First-principles data

Al5ScAg6O12 (space group P-31m) by DFT (PBEsol) (remark: doubtful) => hole mass (harmonic mean over directions) 4.410 m_e
2H-WS2 by GW (G0W0@PBE) => calculated band gap 1.47 eV; vs lab value: band gap = 1.4 eV (layered van der Waals crystal, 300 K, ionic liquid-gated ambipolar transistor transfer curves)
Ge5Si3C2 (space group R3m), -1.5% equibiaxial strain in (0001) by DFT (PBEsol) => lattice constant a 3.569 Å, lattice constant c 45.93 Å, density 4.635 g/cm³, mean distance to the nearest neighbour 2.146 Å, shortest distance from Si to its first shell of neighbours 2.121 Å, longest distance from Si to its first shell of neighbours 2.401 Å
Al8CuAg3 (space group C222), +1.6% equibiaxial strain in (001) by DFT (PBE) => calculated band gap 0.00 eV
Ti3C2Si (space group P63/mmc), -1.6% biaxial strain in the (0001) plane by CHGNet 0.3.0 (machine-learned potential) => energy relative to the unstrained cell 4.246 meV/atom, mean in-plane stress, positive in tension -3.659 GPa
MoTiN2 (space group P-6m2), -0.5% equibiaxial strain in (0001) by DFT (r2SCAN) => volume 9.8 Å³/atom
Mn2Y2O7 (space group Fd-3m), magnetic moments reversed on every other (001) plane by LDA+U (remark: doubtful: it includes the strain energy of another functional's geometry) => energy relative to the ferromagnetic start 13.82 meV per Mn atom
CuSr2O2Br2 (space group I4/mmm) by r2SCAN+D3(BJ) => density of states within about 0.2 eV of the Fermi level 0.121 states/eV per atom
Zr3HfO8 (space group P-4m2), +1.5% equibiaxial strain in (100) by PET-OMat-S (machine-learned potential) => energy relative to the unstrained cell 3.943 meV/atom, mean in-plane stress, positive in tension 3.505 GPa
α-AlLi3H6 by AM05 => calculated band gap 3.41 eV
GaIn3As4 (space group Pm) by DFT (PBE) => volume 28.1 Å³/atom
MoNbGe2Si2 (space group Pm), +0.75% equibiaxial strain in (001) by DFT (PBEsol) => density of states within about 0.4 eV of the Fermi level 0.341 states/eV per atom
MoCr2N3 (space group P-3m1) by DFT (PBE) => density of states within about 0.2 eV of the Fermi level 0.766 states/eV per atom, spin polarisation near the Fermi level 52.92 %, largest spin moment on one atom 2.536 μB
FeRb3F6 (space group I4/mmm) by DFT (PBEsol) => volume 19.5 Å³/atom
cubic AlLaO3 (space group Pm-3m), +3% strain along [111], no Poisson relaxation by DFT (PBEsol) => lowest optical phonon at the zone centre (negative if imaginary) 102.2 cm⁻¹
wurtzite BeO, +2.4% equibiaxial strain in (10-10) by DFT (PBEsol) => energy relative to the unstrained cell 11.24 meV/atom, mean in-plane stress, positive in tension 10.92 GPa